{"formula": "TiSnSe4", "sg": "#164", "xc": "r2SCAN+D3(BJ)-ATM", "Fermi-level density of states [states/eV per atom]": 0.068}
{"formula": "Ti2PdNiSi4", "sg": "Pm", "case": "+2.4% uniaxial strain along [001]", "xc": "DFT (r2SCAN)", "average DOS within approximately ±0.2 eV of the Fermi level [states/eV per atom]": 0.432}
{"formula": "Ba2ZrTiO6", "sg": "#225", "case": "-1% uniaxial deformation along [111]", "xc": "DFT (PBE)", "ΔE vs. the undeformed cell [meV/atom]": 1.067, "tension-positive uniaxial stress [GPa]": -2.478}
{"formula": "Hf2As2S", "sg": "#164", "xc": "PET-OMAD-S+D3(BJ) (machine-learned potential)", "remark": "doubtful: it relaxed to a cell whose proportions differ from the given one's by over 8%", "V/N [A^3/atom]": 19.3}
{"formula": "RhAl3", "sg": "#166", "xc": "LDA (VWN)", "average DOS within approximately ±0.2 eV of the Fermi level [states/eV per atom]": 0.452, "average Fermi velocity [10⁵ m/s]": 5.964}
{"formula": "Sr2HfSnO6", "sg": "#87", "case": "-2% uniaxial deformation along [110]", "xc": "DFT (PBE)", "lattice parameter c [Å]": 8.347, "density [g/cm^3]": 6.911, "mean NN distance [Å]": 2.176, "min. Sr–1NN distance [Å]": 2.622, "maximum distance from Sr to its first-shell neighbors [Å]": 2.861, "average strain perpendicular to the loading direction [%]": 0.427}
{"formula": "NaCrO2", "sg": "#12", "xc": "DFT (r2SCAN)", "average electron effective mass [m0]": 1.13}
{"formula": "MgCdSSe", "sg": "#25", "xc": "DFT (PBE)", "modulus of rigidity (Hill average) [GPa]": 16.92, "Young's modulus (Voigt–Reuss–Hill average) [GPa]": 45.59, "Poisson's ratio (Voigt–Reuss–Hill average)": 0.347, "polycrystalline longitudinal sound velocity [km/s]": 4.301, "shear sound speed (polycrystalline) [km/s]": 2.082}
{"formula": "Li2BiNbO6", "sg": "#148", "xc": "DFT (PBE)", "average electron effective mass [m0]": 0.74}
{"formula": "2H-SiGe", "xc": "DFT (LDA)", "calculated band gap [eV]": 0.33, "expt.": "Si0.5Ge0.5 (alloy, amorphous): optical gap = 1.43 eV (film, hydrogenated a-Si,Ge:H, about 50 at.% Ge, magnetron sputtered, Tauc plot)"}
{"formula": "A15 Mo3Ga", "sg": "#223", "case": "P = 3 GPa", "xc": "PET-OMAD-S (machine-learned potential)", "V/N [A^3/atom]": 14.6, "expt.": "Mo3Ga (Pm-3n) at ambient pressure: volume = 15.06 Å³/atom (40 K, diffraction)"}
{"formula": "WMoSe2Te2", "sg": "#187", "xc": "r2SCAN+D3(BJ)", "average electron effective mass [m0]": 0.64}
{"formula": "CsRb3H2Br2", "sg": "#139", "xc": "DFT (LDA)", "c13 [GPa]": 5.21, "c33 [GPa]": 41.95, "c44 [GPa]": 5.11, "Poisson's ratio (Voigt–Reuss–Hill average)": 0.285, "polycrystalline longitudinal sound velocity [km/s]": 2.972, "shear sound speed (polycrystalline) [km/s]": 1.631}
{"formula": "Al4P2AsSb", "sg": "#25", "case": "-2% uniaxial deformation along [010]", "xc": "DFT (PBEsol)", "maximum distance from Al to its first-shell neighbors [Å]": 2.605, "average strain perpendicular to the loading direction [%]": 0.522}
{"formula": "WMoS4", "case": "2D form, +1% in-plane biaxial strain", "xc": "GFN1-xTB (tight binding)", "remark": "without LO-TO splitting", "maximum zone-center phonon frequency (no LO-TO splitting) [cm^-1]": 427}
{"formula": "Al2Cu", "sg": "#140", "case": "P = 9 GPa", "xc": "revTPSS", "average DOS within approximately ±0.2 eV of the Fermi level [states/eV per atom]": 0.324}
{"formula": "BaCaTi2O6", "sg": "P4/mmm", "case": "+1.5% biaxial strain in the (001) plane, other dimensions held", "xc": "rigid-ion Morse (force field)", "ΔE vs. the undeformed cell [meV/atom]": 6.265, "direction-averaged in-plane stress σ_ip (positive for tension) [GPa]": 5.273}
{"formula": "In3AlP2As2", "sg": "#160", "xc": "PET-OMAD-S (machine-learned potential)", "incompressibility [GPa]": 62}
{"formula": "PtAu", "sg": "#187", "xc": "EAM (force field)", "energy relative to the Pm phase [meV/atom]": 57.85}
{"formula": "Ga3AlN3As", "sg": "P3m1", "xc": "DFT (r2SCAN)", "average DOS within approximately ±0.2 eV of the Fermi level [states/eV per atom]": 0.097}
{"formula": "AgCuSnBi", "sg": "Pmm2", "xc": "PET-OMat-S (machine-learned potential)", "remark": "without LO-TO splitting", "maximum zone-center phonon frequency (no LO-TO splitting) [cm^-1]": 196}
{"formula": "Au3Pd", "sg": "#59", "case": "lattice fixed to that of Au3In", "xc": "DFT (r2SCAN)", "mean NN distance [Å]": 2.921, "⟨d_NN⟩ (Pd site, 12-fold coordination) [Å]": 2.962}
{"formula": "TaNBr", "sg": "P3m1", "case": "at 3 GPa", "xc": "PBE+D3(BJ)", "average DOS within approximately ±0.4 eV of the Fermi level [states/eV per atom]": 0.407}
{"formula": "Heusler LiIrGa2", "case": "-3% biaxial strain parallel to (001)", "xc": "SevenNet-0 (machine-learned potential)", "V/N [A^3/atom]": 14.2, "expt.": "unstrained LiIrGa2 (Fm-3m): volume = 13.53 Å³/atom (diffraction)"}
{"formula": "AuBiCl4", "sg": "#12", "xc": "PBE+rVV10L", "remark": "doubtful", "hole eff. mass (directional harmonic avg.) [m0]": 1.749}
{"formula": "InAlSb2", "sg": "#115", "xc": "DFT (r2SCAN)", "lowest optical-branch frequency at the BZ center (negative for an imaginary mode) [cm^-1]": 53.78}
{"formula": "NiTaSe2Te2", "sg": "#187", "xc": "rVV10", "density [g/cm^3]": 7.693, "mean NN distance [Å]": 2.623, "unit-cell edge length a [Å]": 3.598, "lattice parameter c [Å]": 12.56, "⟨d_NN⟩ (Ni site, 6-fold coordination) [Å]": 2.590}
{"formula": "gamma-MoC", "sg": "#187", "xc": "RPBE", "calculated band gap [eV]": 0.00, "expt.": "MoC (phase not stated): band gap = 0 eV (a metal, no gap)"}
{"formula": "EuSrS2", "sg": "#123", "xc": "DFT (r2SCAN)", "remark": "doubtful: it includes the strain energy of another functional's geometry", "enthalpy of formation [eV/atom]": -2.48}
{"formula": "Na3ScF6", "sg": "#225", "case": "lattice fixed to that of Na3AlF6", "xc": "DFT (r2SCAN)", "mean NN distance [Å]": 2.110, "⟨d_NN⟩ (Sc site, 6-fold coordination) [Å]": 1.938}
{"formula": "ZrSi3O8", "sg": "#21", "xc": "hybrid DFT (HSE06)", "calculated direct band gap [eV]": 6.341}
{"formula": "Y2CoNiO6", "sg": "#99", "xc": "DFT (PBEsol)", "calculated band gap [eV]": 0.00}